Computed values

We ran DFT-HSE06 on SrGaScS<sub>4</sub> (strontium gallium scandium sulfide) in P4/nbm and found that its elastic Debye temperature is 264.0 K.
When digallium pentatelluride in I4/m is calculated with DFT-PBEsol, the lowest optical phonon at the zone centre (negative if imaginary) is 59.85 cm⁻¹, the mean lattice thermal conductivity at 300 K is 2.421 W/(m K), the lattice thermal conductivity along the c axis at 300 K is 2.994 W/(m K) and the mean lattice thermal conductivity at 300 K with a single isotope of each element is 2.463 W/(m K).
When LiHIBr in Cm is calculated with DFT-r2SCAN, the volume is 27.2 Å³/atom.
We ran HISS on fcc palladium (-1.5% (111) biaxial strain) and found that its density of states within about 0.2 eV of the Fermi level is 1.328 states/eV per atom and its mean Fermi velocity is 4.122 10⁵ m/s.
When YBS3 in C2/m is calculated with DFT-HSE06, the lowest optical phonon at the zone centre (negative if imaginary) is 104.2 cm⁻¹.
When magnesium telluride in P-3m1 is calculated with DD-RSH-CAM, the calculated band gap is 3.05 eV. When MgTe (zincblende, F-43m) is measured, the band gap is 3.4 eV (direct, low temperature).
When Sn<sub>2</sub>Cs<sub>2</sub>Cl<sub>5</sub>I in Amm2 is calculated with M06-2X, the calculated smallest direct gap is 4.154 eV.
When intermetallic W<sub>3</sub>Ta in Pmm2 is calculated with DFT-r2SCAN (remark: doubtful), the density of states within about 0.2 eV of the Fermi level is 0.671 states/eV per atom.
We ran DFT-r2SCAN on strontium zirconium oxide in R-3c and found that its lowest optical phonon at the zone centre (negative if imaginary) is -39.94 cm⁻¹, its mean electronic relative permittivity is 4.239, its long-wavelength refractive index (mean over directions) is 2.059 and its birefringence (extraordinary less ordinary index) is -0.029.
We ran DFT-HSE06 on Ba2BiNbO6 in C2/m (+1.6% uniaxial strain along [001], other dimensions held) and found that its calculated smallest direct gap is 3.104 eV. Experimentally, Ba2BiNbO6 (double perovskite, R-3) has a smallest direct gap of 3.24 eV (film, UV-vis transmission and reflection).
We ran r2SCAN+rVV10 on Hf2Cr3Mn in R-3m and found that its volume is 14.3 Å³/atom.
When ZnCuY<sub>2</sub>As<sub>2</sub>O<sub>2</sub> in P-4m2 is calculated with DFT-PBEsol, the bulk modulus is 85 GPa.
We ran SOGGA on chalcopyrite CdGeAs2 in I-42d and found that its lowest optical phonon at the zone centre (negative if imaginary) is 39.61 cm⁻¹.
We ran DFT-r2SCAN on CaNiSi (calcium nickel silicide) in P4/nmm and found that its formation energy is -0.58 eV/atom.
We ran DFT-r2SCAN on beta-gallia in C2/m (+2.4% biaxial strain parallel to (100), zero out-of-plane strain) (remark: without LO-TO splitting) and found that its highest zone-center phonon frequency is 715 cm-1. Measurements on unstrained Ga2O3 (β, C2/m) find a highest zone-centre phonon of 766.7 cm⁻¹ (298 K, Ag(10), highest Raman-active mode).
We ran MACE-MPA-0 (machine-learned potential) on MnSi<sub>4</sub> (manganese silicide) in Im-3m (at the lattice parameters of MnGe<sub>4</sub>) and found that its lowest optical phonon at the zone centre (negative if imaginary) is -202.9 cm⁻¹.